Al1 Cu2 In1 O4 in P2/m by PBEsol (remark: without LO-TO splitting) => highest Γ-point phonon frequency 702 1/cm
MoSe2, sheet by LDA (remark: without LO-TO splitting) => highest Γ-point phonon frequency 361 1/cm
Co2 Ni1 Pt1 in Pmmm, fixed Co2PtPd cell by PBEsol => ⟨d_NN⟩ 2.506 Å, avg. NN distance at the Ni site (12 neighbors) 2.588 Å
CuAu-ordered InGaSb2 by PET-OMAD-S+D3(BJ) (machine-learned potential) => lowest zone-center optical phonon frequency (negative if imaginary) 39.92 1/cm
WNbCo6 in P4/mmm, +2.4% biaxial strain in the (001) plane by r2SCAN => DOS near E_F (about ±0.2 eV) 0.906 states/eV per atom, ΔE vs. the undeformed cell 16.99 meV/atom, average in-plane stress (tensile positive) 9.615 GPa
L12 MnNi3 in Pm-3m, (001) plane strained biaxially by -2.25% by PBE => magnetic moment 1.2 μ_B/atom; vs experiment: unstrained MnNi3 (Cu3Au type, Pm-3m): saturation moment per atom = 1.1 μB (0 K, ordered)
fluorite-type SrF2 by HSE06@PBE => theoretical minimum direct band gap 9.174 eV
Al2Ru in Fm-3m by PET-OMAD-S (machine-learned potential) => atomic volume 16 Å3/atom
wurtzite InSb in P63mc, (0001) plane strained biaxially by +1.6% by PBE => strain along the (0001) plane normal -0.760 %
Ge3 Ni4 Si1 in Pm, (010) plane strained biaxially by +2.4% by PBE => maximum distance from Si to its first-shell neighbors 2.473 Å, strain along the (010) plane normal -3.720 %
F6 In1 Y1 in P4/mmm, (110) plane strained biaxially by +1.5% by LDA (remark: doubtful) => directional harmonic mean hole mass ⟨1/m_h*⟩⁻¹ 3.214 m_e
Ag5CuSn2 in P21/m, +2.4% uniaxial strain along [001], other dimensions held by PBE => DOS near E_F (about ±0.4 eV) 0.260 states/eV per atom
beta-GaN, under biaxial strain of +2.4% in the (001) plane, other dimensions fixed by HSE06@PBE => theoretical band gap 2.6 eV; vs experiment: unstrained GaN (zincblende, F-43m): band gap = 3.28 eV (0 K)
O5 Ta2 in Cmmm by HSE06@PBE => theoretical minimum direct band gap 4.561 eV; vs experiment: O5 Ta2 (Amm2): band gap = 4.0 eV (powder, diffuse reflectance)
Mg1 O4 Zn3 in P3m1, (11-20) plane strained biaxially by -1.2% by PBEsol => theoretical band gap 1.0 eV; vs experiment: Mg1 O4 Zn3 (alloy, P63mc): band gap = 3.83 eV (film, optical absorption)
O4 Sn1 Zr1 in I-4m2 by HSE06 => theoretical minimum direct band gap 5.234 eV